[WC] monoclinic ZrNbRu2Si2 in Pm, biaxial ε_∥ = +2%, (010) plane: DOS within ~0.4 eV of E_F = 0.723 states/eV per atom
[PBE+D3(BJ)] cubic Mg3ZnO4 in Pm-3m: modulus of rigidity (Hill average) = 116.7 GPa, Hill-averaged Young's modulus = 281.9 GPa, c11 = 293.7 GPa, c12 = 93.96 GPa, c44 = 129.5 GPa
[PET-OMAD-S (machine-learned potential)] hexagonal BaInAs in P63/mmc: average volume per atom = 30.6 Å3/atom
[PET-MAD-S 1.6 (machine-learned potential)] TaWC2 in R-3m: average volume per atom = 10.7 Å3/atom
[DFT-LDA] monoclinic Ge3Si5 in Cm, uniaxial strain ∥ [100]: +1.5%: average volume per atom = 21.0 Å3/atom
[RPBE] monoclinic Pb2SiGe3 in Cm: DOS within ~0.2 eV of E_F = 0.096 states/eV per atom
[DFT (PBEsol)] hcp Ni, biaxial ε_∥ = +3%, (0001) plane: calculated band-gap energy = 0.00 eV; vs measured: unstrained Ni (phase not stated): band gap = 0 eV (a metal, no gap)
[DFT (PBEsol)] tetragonal BaSrHfTiO6 in P4/nmm, biaxial ε_∥ = -1.5%, (001) plane: calculated lowest direct band-gap energy E_dir = 1.798 eV
[DFT (PBEsol)] omeiite (OsAs2) in Pnnm: distance from Os to its farthest first-shell neighbor = 2.483 Å
[SevenNet-0 (machine-learned potential)] rock-salt InN in Fm-3m, -1.5% biaxial strain in the (001) plane: average volume per atom = 12.9 Å3/atom; vs measured: unstrained InN (P63mc): volume = 15.39 Å³/atom (diffraction)
[LAK] CsCl-type RuAl, at 6 GPa: average volume per atom = 13.3 Å3/atom; vs measured: RuAl (Pm-3m) at ambient pressure: volume = 13.39 Å³/atom (diffraction)
[MACE-MPA-0 (machine-learned potential)] orthorhombic Fe3Co3Pt2 in Pmmm, +2.25% strain along [100], no Poisson relaxation: strain energy per atom = 4.596 meV per atom, tension-positive uniaxial stress = 5.035 GPa
[HSE06@PBE] orthorhombic Ta2O5 in Cmmm, +2% strain along [010], no Poisson relaxation: calculated band-gap energy = 3.97 eV; vs measured: unstrained Ta2O5 (phase not stated): band gap = 4.1 eV (approximate value)
[PET-OMat-S (machine-learned potential)] B2 FeAl, biaxial ε_∥ = +0.8%, (001) plane (remark: without LO-TO splitting): ω_max(Γ) = 340 cm⁻¹
[GW (G0W0@PBE)] fluorite CaF2, +2% biaxial strain in (001), no Poisson relaxation: calculated band-gap energy = 10.28 eV; vs measured: unstrained CaF2 (fluorite, Fm-3m): band gap = 12.0 eV
[MACE-MPA-0+D3(BJ) (machine-learned potential)] trigonal Te in P3121 (remark: doubtful: it relaxed to a cell whose proportions differ from the given one's by over 8%): average volume per atom = 30.8 Å3/atom; vs measured: volume = 33.77 Å³/atom (diffraction)